Calculated properties

tetragonal SnCd$_2$SiAs$_4$ (#82) by HSE06 with spin-orbit coupling -> HSE06+SOC band gap 0.83 eV, split-off energy Δ$_0$ at the valence-band maximum in HSE06 0.352 eV, VB-edge spin splitting Δ$_v$ from HSE06 0.000 meV, linear spin-splitting coefficient at the valence band maximum (HSE06) 0.24 eV Å, Rashba contribution to the spin texture at the valence band edge (HSE06) 0.00 %, fraction of the valence-band-edge spin texture along a single axis (HSE06) 50 %
orthorhombic ZnCd$_2$Se$_3$ (#44) by HSE06 with spin-orbit coupling -> HSE06+SOC band gap 1.59 eV, split-off energy Δ$_0$ at the valence-band maximum in HSE06 0.417 eV, VB-edge spin splitting Δ$_v$ from HSE06 0.000 meV, linear spin-splitting coefficient at the valence band maximum (HSE06) 0.05 eV Å, Rashba contribution to the spin texture at the valence band edge (HSE06) 0.00 %, conduction-band-edge spin splitting calculated with HSE06 0.000 meV [measured: ZnCd2Se3 (alloy, P63mc): band gap = 1.99 eV (295 K, photoluminescence)]
luzonite-type Ga$_3$InAs$_4$ by HSE06 with spin-orbit coupling -> HSE06+SOC band gap 0.88 eV, split-off energy Δ$_0$ at the valence-band maximum in HSE06 0.381 eV, VB-edge spin splitting Δ$_v$ from HSE06 0.000 meV, conduction-band-edge spin splitting calculated with HSE06 0.000 meV, linear-in-k spin-splitting parameter of the conduction band edge from HSE06 0.00 eV Å, Rashba-like share of the spin pattern at the bottom of the conduction band (HSE06 hybrid functional) 0.00 % [measured: In0.25Ga0.75As (alloy, F-43m): band gap = 1.18 eV (film, strained on GaAs, optical measurement)]
Al15Si8SbSe8 (C2) by HSE06 with spin-orbit coupling -> HSE06+SOC band gap 1.28 eV, VB-edge spin splitting Δ$_v$ from HSE06 24 meV, conduction-band-edge spin splitting calculated with HSE06 1 meV, ΔE$_{valley}$ (VBM, HSE06) 0.000 meV, difference between the minimum direct gap and the fundamental gap (HSE06+SOC) 0.28 eV